r²SCAN+rVV10 predicts that monoclinic ReTaAs₃ [Cm, No. 8] (remark: doubtful: it includes the strain energy of another functional's geometry) has an E_form of -0.3 eV per atom.
AM05 predicts that cuprite (Cu₂O) (biaxial ε∥ = +1.2%, (001) plane) has a calculated energy band gap of 0.4 eV. Experiment gives unstrained Cu2O (cubic, Pn-3m) a band gap of 2.17 eV (298 K).
PBEsol gives orthorhombic Hf₂ZrNbO₈ [Pmm2, No. 25] (biaxial ε∥ = -1%, (001) plane) (remark: doubtful: the average over energy may be far from the value at the Fermi level itself, and can even change the other way) a density of states N(E) averaged over approximately EF ± 0.4 eV of 0.261 states/eV per atom.
LDA gives cubic WO₃ (remark: doubtful: it includes the strain energy of another functional's geometry) an E_form of -2.5 eV per atom. In experiments on it, the formation enthalpy is -843 kJ/mol, or -2.18 eV/atom (ReO3 type).
GFN1-xTB (tight binding) gives rhombohedral ordered Ge₀.₂₅Si₀.₇₅C [R3m, No. 160] (at 10 gigapascals) a density of states N(E) averaged over approximately EF ± 0.2 eV of 0.110 states/eV per atom.
PBE+D3(BJ) gives tetragonal HgZn₂PSb [P4mm, No. 99] (remark: doubtful) a density of states N(E) averaged over approximately EF ± 0.2 eV of 0.342 states/eV per atom.
PBEsol gives AlSb [F-43m] (-1.6% uniaxial strain along [110]) a low-frequency dielectric constant of 13. When unstrained AlSb (F-43m) is measured, the static permittivity is 12.04.
LDA predicts that monoclinic SnTiS₂Se₂ [P2/m, No. 10] has a density of states N(E) averaged over approximately EF ± 0.2 eV of 0.275 states/eV per atom, a Hill shear modulus of 23.64 GPa, a modulus of elasticity (Hill average) of 61.25 GPa and a Poisson's ratio (Voigt–Reuss–Hill average) of 0.295.
PET-OMat-S (machine-learned potential) gives tetragonal ordered PbHf₀.₅Ti₀.₅O₃ [P4mm, No. 99] a volume per atom of 14 Å^3/atom.
SevenNet-0 (machine-learned potential) predicts that Pb2SbF [P4/mmm] has a Hill shear modulus of 12.33 GPa, a modulus of elasticity (Hill average) of 33.97 GPa, a second-order elastic constant C11 of 81.35 GPa, a second-order elastic constant C12 of 53.08 GPa, a second-order elastic constant C13 of 31.85 GPa and a second-order elastic constant C33 of 48.25 GPa.
PBE gives fluorite CaF₂ a calculated energy band gap of 7.4 eV. Experimentally, CaF2 (Fm-3m) has a band gap of 12.0 eV (fluorite).
HSE06@PBE gives SnSi5C6 [P3m1] a calculated lowest direct bandgap of 3.387 eV.
LDA+U predicts that tetragonal BaSnO₃ [I4/m, No. 87] has an electron band mass of 0.35 m_e. In experiments on BaSnO3 (cubic perovskite, Pm-3m), the electron mass is 0.19 m_e (film, 1.6e+19 carriers per cm³, n-type, at or below this carrier density).
PBEsol predicts that tetragonal LiAgIn₂S₄ [I-4, No. 82] has a second-order elastic constant C13 of 43.23 GPa, a second-order elastic constant C33 of 63.00 GPa and a second-order elastic constant C44 of 23.84 GPa.
BKS (force field) predicts that tetragonal SiO₂ [I4₁/amd, No. 141] (ε = -2.4% along [100], all other strain components zero) has a strain energy Es of 10.90 meV/atom and an axial stress under uniaxial loading (tensile positive) of -18.46 GPa.
PET-OMat-S (machine-learned potential) gives trigonal HfSi₂Ge₃ [P3m1, No. 156] (remark: without LO-TO splitting) a highest Γ-point phonon frequency of 360 cm⁻¹.